Calculations on CuCd2InS4 [Cm] with HSE06 yield a net magnetic moment μ of 0.00 μB/atom.

With r²SCAN, we obtain for Fe13Si3 [Pm-3m] a D_calc of 7.43 g cm⁻³, a decomposition energy (negative if stable) of 17 meV atom⁻¹, an atomization energy per atom of 4.82 eV/atom and a DOS(EF) of 0.72 per eV per atom.

Calculations on the (111) surface plane of Cu3Au-type Pt3In with r²SCAN yield a r2SCAN-calculated energy of nondissociative adsorption of H2O of -0.35 eV.

Calculations on Sr8Bi11TaO38 [P2] with r²SCAN yield a D_calc of 6.89 g cm⁻³, a decomposition energy (negative if stable) of 73 meV atom⁻¹ and an atomization energy per atom of 4.40 eV/atom.

Calculations on GSO (Gd2SiO5) with r2SCAN+rVV10 (remark: the magnetic order is undecided) yield a maximum local magnetic moment of 6.87 μ_B, a saturation magnetisation μ_0M_s of 0.00 T and a lowest energy among non-FM spin configurations, referenced to FM of -2 meV per magnetic atom.

With r²SCAN, we obtain for Hf2BBi [P63/mmc] a net magnetic moment μ of 0.00 μB/atom.

With r2SCAN+rVV10, we obtain for Sc4AuGa3 [Pm] a bulk modulus B of 89 GPa.

With r²SCAN, we obtain for a dilute Cu solute in Nb3Mo3AlSn [R3] a Cu solution energy E_sol of 0.85 eV, a copper solution energy E_sol at saturation of 0.95 eV, a Cu-induced volume change per dopant atom of -1.9 Å^3 and a ΔH_sol(saturation) − ΔH_sol(elemental reference) of 0.10 eV.

With r²SCAN, we obtain for Ni5CuSi3 [P63/mcm] a volume of 10.8 A^3/atom.

With r2SCAN+D3, we obtain for Bi2Te2S [R-3m] a theoretical ΔE (lowest direct gap − fundamental gap, free-standing 1L) of 0.29 eV, an IP of the freestanding monolayer of 5.65 eV, a vacuum potential step across an isolated monolayer of 0.00 eV, a theoretical ΔEg (free-standing 1L − bulk) of 0.60 eV and a net sheet magnetisation of a free-standing layer of 0 μB per nm².

Calculations on Cu_Be in MgBeSn2P4 [I-4] with r2SCAN, against HSE06's band edges yield a donor depth below Ec of 1.83 eV, an energy of the defect's acceptor level (E_VBM = 0) of 0.57 eV, a depth ΔE of the deepest defect level from the closer of Ec and Ev of 0.57 eV, a defect PL peak position of 1.19 eV and a classical barrier for nonradiative carrier capture of 3.23 eV.

With r²SCAN, we obtain for VFeH [Pmma] a net magnetic moment μ of 0.00 μB/atom.

Calculations on α-GeTe [R3m] with r2SCANh yield a theoretical minimum vertical gap between the valence and conduction bands of 1.20 eV, a theoretical band gap including spin-orbit coupling of 0.71 eV, a D_calc of 5.92 g cm⁻³ and a decomposition energy (negative if stable) of 45 meV atom⁻¹. In the lab, it shows an optical gap of 0.5 eV and a density of 6.14 g/cm³.

Calculations on YCrB4 [Pbam] with r2SCAN+rVV10 yield a bulk modulus B of 206 GPa.

Calculations on the (001) surface plane of Ba4Ag3In [Pmm2] with r²SCAN yield a r2SCAN-calculated energy of nondissociative adsorption of NH3 of -0.53 eV.

With r²SCAN, we obtain for YRh3As2 [C2/m] an E_f of -0.94 eV/atom.

With GGA-PBEsol, we obtain for Ti3Cu2O [P4132] an E_f of -1.02 eV/atom.

With evGW0, we obtain for BeCdSn2P4 [I-4] a theoretical band gap of 1.72 eV.

With r²SCAN, we obtain for Y5Fe2Te2 [Cmcm] a net magnetic moment μ of 0.00 μB/atom.

With r²SCAN, we obtain for Ir2Si3 [P63/mmc] a volume of 15.2 A^3/atom.

With PET-MAD, we obtain for the (10-12) surface of YMgNi2Sn2 [P-3m1] a MLIP molecular adsorption energy of NH3 (MLIP-relaxed structures) of -1.05 eV.

With r²SCAN, we obtain for tetragonal CeC2 [I4/mmm] an equilibrium crystal shape (ECS) elongation of 1.37, a particle flatness (Wulff model) of 1, an area fraction of the dominant facet family in the Wulff shape of 72 %, an average surface energy of the equilibrium crystal shape of 0.85 J m-2 and a formation energy at a particle size of 5 nm of -0.187 eV/atom.

With r²SCAN, we obtain for Sc3InS6 [C2/c] a shear elastic modulus of 37 GPa and a Young's modulus E of 92 GPa.

With HSE06, we obtain for antifluorite Mg2Si a volume of 21.2 A^3/atom. When it is measured, the volume is 21.34 Å³/atom (diffraction).

Calculations on Zn8Ge8Sb15S [C2] with HSEsol yield a net magnetic moment μ of 0.00 μB/atom.

Calculations on the (001) surface plane of GdNiSi2 [Cmcm] with r²SCAN yield a work function of 4.07 eV.

With r2SCAN+rVV10, we obtain for SrLa2WO7 [P21/c] an E_f of -3.21 eV/atom.

With r²SCAN, we obtain for C15 YFe2 [Fd-3m] an E_f of 0.04 eV/atom.

With r²SCAN, we obtain for Y4TiN4 [I4/m] a D_calc of 5.57 g cm⁻³, a decomposition energy (negative if stable) of 138 meV atom⁻¹, an atomization energy per atom of 6.11 eV/atom and a DOS(EF) of 0.36 per eV per atom.

Calculations on Co2SiO4 [Imma] with r²SCAN yield an E_f of -1.91 eV/atom. As measured, Co2SiO4 (Pnma) has a formation enthalpy of -336.2 kcal/mol (298 K).

Calculations on Sn15TaTe16 [R3m] with HSE06 yield a theoretical band gap of 0.00 eV.

With r2SCAN+rVV10, we obtain for Mn2CoB2 [Cmmm] a bulk modulus B of 224 GPa.